According to r²SCAN+rVV10, a sheet of lead dibromide (PbBr$_{2}$) [R$\bar{3}$m] (layer count 1) has a valence band maximum below the vacuum level of 7.35 eV.
At the PBE+D3 level, a (010) slab of Ga$_{2}$AlP$_{3}$ [Imm2] (11.7 Å thick film) shows a valence band maximum below the vacuum level of 5.50 eV.
At the DFT-PBEsol level, a (010) slab of Ga$_{3}$AlAs$_{3}$Sb [Cm] (6.1 Å thick film) shows a valence band maximum below the vacuum level of 5.00 eV.
According to optB86b-vdW, the (100) surface of rutile TiO2 [P42/mnm] (9.3 Å film) has a valence band maximum below the vacuum level of 7.86 eV. Measurements on TiO2 (P42/mnm) find an ionisation energy of 8.2 eV ((110) face).
According to DFT (LDA), a sheet of ordered Bi$_{2}$Se$_{0.5}$Te$_{2.5}$ [P2/m] (2-layer slab) has a valence band maximum below the vacuum level of 5.28 eV.
According to r²SCANh, a (100) slab of Pb$_{3}$STe$_{2}$ [I4/mmm] (11.1 Å thick film) (remark: doubtful: the step to a band edge, which was taken from another method's bands, may not hold here) has a valence band maximum below the vacuum level of 4.75 eV.
At the HSE06@PBE level, a (110) slab of Na$_{4}$H$_{3}$F [P4/mmm] (7.1 Å thick film) shows a valence band maximum below the vacuum level of 5.02 eV.
At the DFT-PBE level, a (001) film of ZrSiO4 (about 13 Å thick, with S for the outermost O) shows a valence band maximum below the vacuum level of 5.89 eV.
At the WC level, the (110) surface of zinc-blende SiGe [F-43m] (9.8 Å film, hydrogen-capped) shows a valence band maximum below the vacuum level of 4.21 eV.
According to hybrid DFT (HSE06), a (110) slab of cadmium telluride (CdTe) (9.1 Å thick film) has a valence band maximum below the vacuum level of 5.73 eV. As measured, it has an ionisation energy of 5.78 eV ((110) face).
At the DFT-PBEsol level, a (11$\bar{2}$0) slab of TlNaF$_{2}$ [R$\bar{3}$m] (7.0 Å thick film) shows a valence band maximum below the vacuum level of 5.39 eV.
According to PW91, a (11-20) film of ordered In$_{0.5}$Ga$_{0.5}$N (thickness ≈ 8 Å, indices referred to the ordered cell, Al substituted for the outermost In) has a valence band maximum below the vacuum level of 5.61 eV.
According to HSE06@PBE, a sheet of alpha-MgCl2 [R-3m] (1 layer) has a valence band maximum below the vacuum level of 9.20 eV.
According to DFT-PBEsol, a sheet of HfZrSn2N4Cl4 has a valence band maximum below the vacuum level of 7.03 eV.
At the HSEsol level, the (11-20) surface of SrCdF4 [R-3m] (7.9 Å film) shows a valence band maximum below the vacuum level of 8.18 eV.
According to DFT (r2SCAN), the (010) surface of BaAu2PbO4 [C2/m] (7.6 Å film) has a valence band maximum below the vacuum level of 5.01 eV.
At the DFT-PBEsol level, a (001) slab of rock-salt silver(I) chloride [Fm$\bar{3}$m] (10.9 Å thick film) shows a valence band maximum below the vacuum level of 5.45 eV. Experimentally, AgCl (Fm-3m) has an ionisation energy of 6 eV (photoemission threshold).
At the DFT-PBE level, a sheet of BiSbSe$_{2}$Te shows a valence band maximum below the vacuum level of 5.57 eV.
According to DFT-PBE, a (11$\bar{2}$0) slab of Si$_{2}$CGe [P3m1] (3.5 Å thick film) has a valence band maximum below the vacuum level of 4.49 eV.
At the DFT (r2SCAN) level, a sheet of boron nitride (BN) shows a valence band maximum below the vacuum level of 6.03 eV.
At the TPSS level, a (0001) slab of quartz (silicon dioxide) [P3$_{2}$21] (5.5 Å thick film) shows a valence band maximum below the vacuum level of 8.30 eV. When SiO2 (amorphous) is measured, the ionisation energy is 9.4 eV.
According to PBE+D3(BJ), a neutral Sn-on-Se antisite in a sheet of tin(IV) selenide (SnSe$_{2}$) (in-plane strain ε$_{xx}$ = ε$_{yy}$ = +0.5%, 36 atoms per cell) (remark: doubtful) has a valence band maximum below the vacuum level of 5.42 eV.
According to revPBE+D3(BJ), a (11$\bar{2}$0) slab of zinc silicon nitride (ZnSiN$_{2}$) [R$\bar{3}$m] (8.5 Å thick film) has a valence band maximum below the vacuum level of 4.97 eV.
According to DFT (r2SCAN), a (100) slab of ordered GaAs$_{0.4}$Sb$_{0.6}$ [Imm2] (8.4 Å thick film) has a valence band maximum below the vacuum level of 4.91 eV.
According to HSE06@PBE, the (11-20) surface of Zn2SSe [P3m1] (7.8 Å film) has a valence band maximum below the vacuum level of 6.72 eV.
According to DFT-PBE, a (100) slab of In$_{2}$AlP$_{2}$As [Imm2] (8.3 Å thick film) has a valence band maximum below the vacuum level of 5.34 eV.
According to DFT-PBEsol, a (100) slab of AlB$_{2}$N$_{3}$ [I$\bar{4}$m2] (8.1 Å thick film) has a valence band maximum below the vacuum level of 5.39 eV.
According to DFT-PBEsol, a sheet of BiAs$_{2}$SbSe$_{3}$Te$_{3}$ (remark: doubtful) has a valence band maximum below the vacuum level of 5.30 eV.
At the HSE06@PBE level, a sheet of Sn$_{2}$Ge$_{2}$Se$_{5}$S$_{3}$ (remark: doubtful) shows a valence band maximum below the vacuum level of 6.44 eV.
At the DFT-PBEsol level, the (11-20) surface of Ga2AlN3 [P3m1] (6.3 Å film) shows a valence band maximum below the vacuum level of 5.83 eV.
According to r²SCAN+D3(BJ), a sheet of Na2H6SnO6 [R-3] (2 layers) has a valence band maximum below the vacuum level of 6.10 eV.
At the rSCAN level, the (001) surface of CdCl2 [Pnnm] (5.8 Å film) shows a valence band maximum below the vacuum level of 7.66 eV.